Calculations on InCrNbO7 (R-3) with r2SCAN+rVV10 yield a total magnetic moment per atom of 0.00 Bohr magnetons per atom.

With r²SCAN, we obtain for CoPt2 (P6_3/mmc) a bulk modulus K of 233 GPa.

Calculations on Ni14Cu10Ag3 (P-3m1) with r²SCAN yield a computed E_gap of 0.00 eV.

Calculations on the (013) surface plane of HfCoP (Pnma) (non-spin-polarized) with r2SCAN+rVV10 yield a vacuum work function of 4.04 eV.

With r²SCAN, we obtain for MnPt5 (Cmmm) a computed E_gap of 0.00 eV.

With r2SCAN+rVV10, we obtain for BaTm2Se4 (Pnma) a calculated density of 6.77 g cm⁻³ and an energy relative to competing phases of -70 meV atom⁻¹.

Calculations on BaAc7Sb5Te2Se (R3m) with r2SCAN+rVV10 yield a bulk modulus K of 52 GPa.

With r²SCAN, we obtain for the (001) surface plane of Zr2VMnGe2 (P-4m2) a vacuum work function of 3.19 eV.

Calculations on Sr7BeMn16F48 (Cm) with HSE yield a formation energy of -3.23 eV atom⁻¹.

Calculations on GdBi4CrGe6Te15 (P3) with HSE yield a computed E_gap of 0.80 eV.

With r2SCAN+rVV10, we obtain for Ca4Bi9CdSbO30 (P312) a bulk modulus K of 100 GPa.

Calculations on the (116) surface plane of UCo2B2 (I4/mmm) (non-spin-polarized) with GGA-PBEsol yield a surface formation energy of 2.59 J m-2.

Calculations on Ru3IrSi4 (R3) with r²SCAN yield a formation energy of -0.63 eV atom⁻¹.

With r²SCAN, we obtain for the (110) surface plane of ZrTaCo4 (F-43m) a surface formation energy of 2.57 J m-2.

Calculations on Al7As5S3 (Pmc2_1) with HSE yield a computed E_gap of 2.86 eV.

Calculations on NaV8S10 (Pm) with r²SCAN (remark: the magnetic order is undecided) yield a total magnetic moment per atom of 0.05 Bohr magnetons per atom.

Calculations on Hf3In2N2 (R-3m) with r²SCAN yield an average volume per atom of 16.4 Å³ per atom.

With r2SCAN+rVV10, we obtain for HgAl2SiAs4 (I2_12_12_1) a calculated density of 5.22 g cm⁻³, an energy relative to competing phases of 46 meV atom⁻¹ and an atomization energy per atom of 3.46 eV atom⁻¹.

With r²SCAN, we obtain for BaCa3(O2)4 (P2/c) a calculated density of 3.91 g cm⁻³, an energy relative to competing phases of 32 meV atom⁻¹ and an atomization energy per atom of 4.70 eV atom⁻¹.

Calculations on Co2HfGe (Fm-3m) (elements: metals) with r²SCAN yield a minimum site-exchange energy of two unlike atoms of 2.79 eV.

With r²SCAN, we obtain for the (010) surface plane of Ca7Al4Ge6 (Cmmm) a surface formation energy of 0.53 J m-2.

With HSE, we obtain for Cs2NaLuH6 (Fm-3m) a computed E_gap of 4.19 eV.

With r²SCAN, we obtain for CuNbS3 (Pnma) a bulk modulus K of 23 GPa.

Calculations on Li2CdSnTe4 (I-42m) with HSE yield a computed E_gap of 1.61 eV.

Calculations on CsCa7W8O31F (P1) with r2SCANh yield a formation energy of -2.77 eV atom⁻¹.

With r²SCAN, we obtain for the (100) surface of HfTi2N3 (C2/m) a surface formation energy of 1.30 J m-2.

With r²SCAN, we obtain for Mg3Ni4P4 (Immm) an average volume per atom of 13.2 Å³ per atom.

Calculations on Sc2Nb2AlC2Cl (P6_3/mmc) (face: (0 0 1)) with r²SCAN yield an area fraction of {0001} facets in the Wulff shape of 67 %.

Calculations on InTe (P-6m2) with r2SCAN+rVV10 yield a G of 13 GPa and an elastic modulus (E) of 34 GPa.

With r²SCAN, we obtain for Pb2ZrO6 (P2_1/c) a total magnetic moment per atom of 0.00 Bohr magnetons per atom.

Calculations on scheelite-type YVO4 (I41/a) with HSE yield a computed minimum direct energy gap of 4.40 eV. Measurements on YVO4 (I41/amd) find an optical gap of 3.7 eV (powder, 295 K, inflection point of the photoluminescence excitation edge).

With r²SCAN, we obtain for NbAsS2 (P-3m1) an average volume per atom of 21.7 Å³ per atom.